{"compound": "Ca2AgAlS4", "space_group": "I-42m, #121", "method": "r2SCAN+D3(BJ)", "energy of formation [eV per atom]": -1.6}
{"compound": "HfRu2Sb", "space_group": "P4/mmm, #123", "method": "PET-MAD-S 1.6 (machine-learned potential)", "bulk modulus [GPa]": 170}
{"compound": "Sr2AlGeP", "space_group": "P21/m, #11", "method": "HLE17", "mean electron mass [electron masses]": 0.47}
{"compound": "SrO4Cl2", "space_group": "Ccce", "method": "r2SCAN+rVV10", "calculated smallest direct gap [eV]": 2.707}
{"compound": "Ca2AuAl7", "space_group": "P4mm, #99", "method": "DFT-LDA", "energy of formation [eV per atom]": -0.4}
{"compound": "YVO4", "space_group": "P4/nbm", "method": "DFT (PBEsol)", "energy of formation [eV per atom]": -3.1}
{"compound": "RuGa2", "space_group": "Fddd", "system": "-2% biaxial strain in the (100) plane", "method": "PBEsol+DMFT", "calculated band gap [eV]": 0.2, "measured": "unstrained RuGa2 (Fddd): band gap 0.36 eV (polycrystal, 95% dense, Arrhenius fit of resistivity above 500 K)"}
{"compound": "Co3Si", "space_group": "Pm-3m, #221", "method": "DFT (PBEsol)", "lowest optical phonon at the zone centre (negative if imaginary) [cm⁻¹]": 196.0}
{"compound": "Sr3Sc2Li2O5Se2", "space_group": "I4/mmm, #139", "method": "DFT-LDA", "calculated band gap [eV]": 3.1}
{"compound": "ordered In0.25Al0.5Ga0.25As0.5Sb0.5", "space_group": "Pm, #6", "system": "-0.75% isotropic strain within the (010) plane", "method": "HISS+SOC", "calculated band gap [eV]": 0.9}
{"compound": "AuCu", "space_group": "Pm-3m, #221", "method": "DFT (PBEsol)", "density of states within about 0.2 eV of the Fermi level [states/eV per atom]": 0.300, "elastic constant C11 [GPa]": 165.3, "elastic constant C12 [GPa]": 172.1, "elastic constant C44 [GPa]": 86.05}
{"compound": "Ca3AlO4F", "space_group": "I4/mcm, #140", "method": "DFT (PBEsol)", "elastic Debye temperature [K]": 635.8}